## Mg$_{2}$ZnO$_{3}$ (magnesium zinc oxide) (space group I4/mmm), +0.8% equibiaxial strain in (001)
DFT-LDA results
computed band gap E$_{g}$: 2.4 eV

## 1T-TiSe2 (space group P-3m1), +0.8% biaxial strain in the (0001) plane
DFT-LDA results
volume: 21 Å^3/atom
experiment: unstrained TiSe2 (P-3m1): volume 21.60 Å³/atom (diffraction)

## GaInPSb (space group Pm)
GGA-PBEsol results
remark: doubtful: it includes the strain energy of another functional's geometry
total-energy difference E − E(ordered Pmm2): 8.185 meV atom⁻¹

## YScIn$_{2}$N$_{4}$ (yttrium scandium indium nitride) (space group R-3m), ε = -4.5% along [11-20], all other strain components zero
GGA-PBEsol results
remark: without LO-TO splitting
top zone-centre optical mode: 618 cm⁻¹